Computed values

Crystal	Space group	Case	Functional	Ionization potential [eV]	expt.
(11-20) cadmium germanium nitride surface	P3m1, trigonal	film thickness 6.6 Å	WC	5.14	-
Bi5 Sb1 Te9	Cm, monoclinic	2D form, 1 layer thick	PBE0@PBE	5.81	-
(110) Pb4 S1 Se3 surface	P4/mmm, tetragonal	film thickness 6.0 Å	GGA-PBEsol	4.38	-
Zn2CdHg3Te6	Cm	(010) surface, 20.1 Å film	HSE	5.42	-
Mo1 S2 Se2 W1	Pm, monoclinic	2D form, 2-layer slab	HSE06@PBE	5.37	-
(11-20) As2 Ga1 In2 P1 surface	P3m1, trigonal	film thickness 8.3 Å	GGA-PBEsol	5.04	-
(110) zinc-blende ZnS surface	F-43m, cubic	film thickness 9.5 Å	PBE+D3(BJ)	6.05	ionisation energy = 7.5 eV ((110) face, photoemission)
(110) 3C-carborundum surface	F-43m, cubic	H-terminated 9.3 Å slab	r²SCAN	5.29	-
Ga5As3Sb2	Cm	(010) surface, 6.3 Å film	SCAN	5.00	-
(110) C1 Ge1 Si2 surface	I-42d, tetragonal	film thickness 3.5 Å	rev-vdW-DF2	5.12	-
(10-10) NiAs-type magnesium telluride surface	-	film thickness 14.5 Å	GGA-PBEsol	5.67	-
HfTiO4	C2/m	(100) surface, 15.1 Å film	GGA-PBE	5.94	-
(11-20) Ga2 Si1 Te1 surface	P3m1, trigonal	film thickness 6.2 Å	GGA-PBE	4.99	-
(100) Cd1 Hg4 S5 surface	Imm2, orthorhombic	film thickness 8.3 Å	GGA-PBEsol	5.63	-
(100) Mg1 Te2 Zn1 surface	Pmn2_1, orthorhombic	film thickness 6.7 Å	GGA-PBE	5.58	-
(001) zinc tungsten oxide surface	P2/c, monoclinic	film thickness 5.0 Å	HSE06@PBE	9.12	-
β-NaS	P63/mmc	(11-20) surface, 6.7 Å film	r²SCAN	4.28	-
LaZnSbO	-	(100) film, about 8 Å thick (on the ordered crystal's own axes), with As for the outermost Sb	GGA-PBEsol	2.91	-
indium monoarsenide	-	(110)-oriented slab, approximately 9 Å thick, with Sb on the outermost As sites	revTPSS	4.47	-
BaGeF6	R-3m	(11-20) surface, 7.5 Å film	vdW-DF-cx	9.18	-
(110) B1 lithium fluoride surface	-	film thickness 4.3 Å	PBE+D3(BJ)	6.83	LiF (Fm-3m): ionisation energy = 12 eV (approximate value, top of F 2p valence band)
(010) In1 N3 Sc1 Y1 surface	Imm2, orthorhombic	film thickness 9.4 Å	GGA-PBEsol	3.92	-
(110) B2 muriate of potash surface	-	film thickness 8.1 Å	HSE06@PBE	6.54	KCl (Fm-3m): ionisation energy = 8.6 eV (slow-electron absorption)
(100) body-centered tetragonal zinc monoxide surface	-	film thickness 11.0 Å	r2SCAN+D3(BJ)	5.77	ZnO (P63mc): ionisation energy = 7.92 eV
Li4SiGeO6	Cm	(010) surface, 4.7 Å film	WC	5.85	-
(100) t-zirconium(IV) oxide surface	-	film thickness 3.6 Å	vdW-DF	6.37	-
Al3 B1 N4	-	2D form	revPBE	5.41	-
As1 O4 Sb1	-	N substitutional on O (N_O) (site 3 of 3) in a sheet, sublattice concentration 1/16	GGA-PBEsol	6.65	-
(010) hafnium zirconate surface	Pc, monoclinic	film thickness 10.0 Å	LDA	7.38	-
SiSn	P-6m2	(0001) surface, 21.1 Å film, hydrogen-capped	RPBE	4.21	-
(010) Hf1 O4 Sr2 surface	Pbam, orthorhombic	film thickness 5.2 Å	GGA-PBE	4.04	-
(010) hafnium(IV) silicate surface	Cmmm, orthorhombic	film thickness 6.5 Å	GGA-PBE	7.58	-